Crystal & Space group & Case & Functional & Remark & Result & measured \\
\hline
LaY5Al2O12 & Cm & - & RPBE & - & effective mass of electrons 0.59 m₀ & - \\
SnGeSTe & #8 & - & DFT-PBEsol & - & calculated bandgap energy 0.38 eV & - \\
chalcopyrite silver aluminum telluride & - & Ge-on-Al substitution, 1 in 10 & r²SCAN+D3(BJ)-ATM & doubtful: it includes the strain energy of another functional's geometry & energy of substitution 1.96 eV & - \\
PbBr2 & R-3m & sheet, 2 layers & r²SCAN+rVV10 & - & calculated bandgap energy 3.09 eV & bulk PbBr2 (Pnma): optical gap = 3.97 eV (8 K, polarized reflectance) \\
zinc-blende aluminum phosphide (110) & - & 13.6 Å film & HSE06@PBE & - & calculated smallest direct gap 2.187 eV & bulk AlP (cubic, F-43m): smallest direct gap = 3.6 eV (4.2 K, at Γ point) \\
AlWRu & #156 & - & PET-OMat-S (machine-learned potential) & - & atomic volume 15.1 Å³/atom & - \\
HfSSe & #11 & isolated sheet, 2 layers & PBE+D3(BJ) & - & cleaving energy 0.41 J m-2 & - \\
magnesium oxide (110) & - & 10.5 Å film & HSE03 & - & calculated smallest direct gap 3.159 eV & bulk MgO (rocksalt, Fm-3m): band gap = 7.67 eV (direct) \\
Ca2OsH6 & #225 & - & DFT-PBEsol & - & average ε∞ 4.755; long-wavelength refractive index n∞ averaged over polarisation directions 2.181; birefringence (ne − no) 0.000 & - \\
ordered Cd0.5Hg0.5Se (11-20) & #156 & 6.6 Å film & DFT-HSE06 & - & electron affinity (EA) 4.15 eV & - \\
defect chalcopyrite cadmium gallium selenide & - & Ag-on-Cd substitution, 1 in 5 & TPSS & doubtful & net spin magnetic moment per cell 0.185 μB; largest on-site spin moment 0.027 μB & - \\
Mg2BrCl3 & C2/m & sheet, 2 layers & SevenNet-l3i5+D3(BJ) (machine-learned potential) & - & cleaving energy 0.18 J m-2 & - \\
Mo4SeS3Te4 & - & isolated sheet & DFT (LDA) & doubtful & electron affinity (EA) 4.75 eV & - \\
TlBiTe2 & R-3m & (11-20) surface, 4.5 Å film & DFT-PBEsol & - & surface energy per unit area 0.27 J m-2 & - \\
Hf2ZrTi2N5 (010) & #44 & 8.8 Å film & r²SCAN+rVV10 & - & WF 2.22 eV & - \\
Al2Ga2AsPSb2 & #6 & - & DFT-r2SCAN & - & atomic volume 25.3 Å³/atom & - \\
MgCd2ZnS4 (11-20) & #156 & 10.0 Å film & PW91 & - & calculated bandgap energy 2.34 eV & - \\
Sr2Pb2BiAs2Cl3 & #8 & - & DFT-HSE06 & doubtful: the step to a band edge, which was taken from another method's bands, may not hold here & calculated bandgap energy 0.44 eV & - \\
Li2AuP (0001) & #194 & 11.7 Å film & DFT-PBEsol & - & calculated bandgap energy 0.00 eV & - \\
InGaAlAs3 (10-10) & #186 & 10.6 Å film & DFT-PBEsol & - & surface energy per unit area 0.54 J m-2 & - \\
NaBeAs & P63/mmc & B substituting for Be, 1 in 8 & DFT-PBEsol & doubtful: the moment doesn't fit the electron count, so bands are partly filled on this k-mesh & net spin magnetic moment per cell 0.556 μB; largest on-site spin moment 0.114 μB & - \\
CsCl-type MgRh & Pm-3m & (110) surface, 13.1 Å film & revPBE & - & WF 4.09 eV & - \\
alpha-tin monosulfide (010) & - & 4.0 Å film & HSE06@PBE & - & electron affinity (EA) 3.67 eV & SnS (Pnma): electron affinity = 3.65 eV (single crystal, 300 K, XPS and IPES) \\
Al5P2As3 & I-4m2 & (100) surface, 7.9 Å film & DFT-r2SCAN & - & electron affinity (EA) 4.19 eV & - \\
VOCl & Pmmn & - & PBE+D3(BJ) & - & a-axis length 3.323 Å; lattice constant b 3.756 Å; unit-cell edge length c 7.750 Å; calculated density 3.516 g/cc; average nearest-neighbour interatomic distance 2.081 Å; avg. interlayer spacing 7.750 Å & a = 3.77, b = 3.297, c = 7.907 Å (orthorhombic Pmmn, paramagnetic, 150 K, neutron powder diffraction, on the paper's own axes), density = 3.44 g/cm³ (FeOCl type, 298 K, pycnometer) \\
La2OS2 (010) & #62 & 6.1 Å film & DFT-PBEsol & - & electron affinity (EA) 2.85 eV & - \\
ordered Ga0.6Al0.4P & #8 & neutral vacancy on the P sublattice (site 2 of 5), 30-atom cell, from the pure elements & DFT-r2SCAN & doubtful: it includes the strain energy of another functional's geometry & formation energy E_f 4.57 eV & - \\
Al6P2As3Sb & #8 & - & DFT-r2SCAN & - & atomic volume 23.0 Å³/atom & - \\
Mo6PtAl & Pm-3 & Si substituting for Al, 1 in 4 & optB86b-vdW & - & D(E) averaged from about 0.4 eV below to about 0.4 eV above EF 0.666 states/eV per atom & - \\
AuInSn (0001) & #166 & 15.3 Å film & PBE+D3 & doubtful: it includes the strain energy of another functional's geometry & surface energy per unit area 0.63 J m-2 & - \\
Sn2AsPCl2 & Pm & - & r²SCAN+D3(BJ) & - & a-axis length 6.388 Å; lattice constant b 4.002 Å; unit-cell edge length c 6.924 Å; calculated density 3.886 g/cc; average nearest-neighbour interatomic distance 2.421 Å; β (conventional cell) 90.06 deg & - \\
AlCu & R-3m & (10-10) surface, 5.6 Å film & DFT-PBE & - & average nearest-neighbour interatomic distance 2.515 Å; separation of the film's two opposite outermost atomic planes 4.801 Å; smallest interatomic separation 2.474 Å & - \\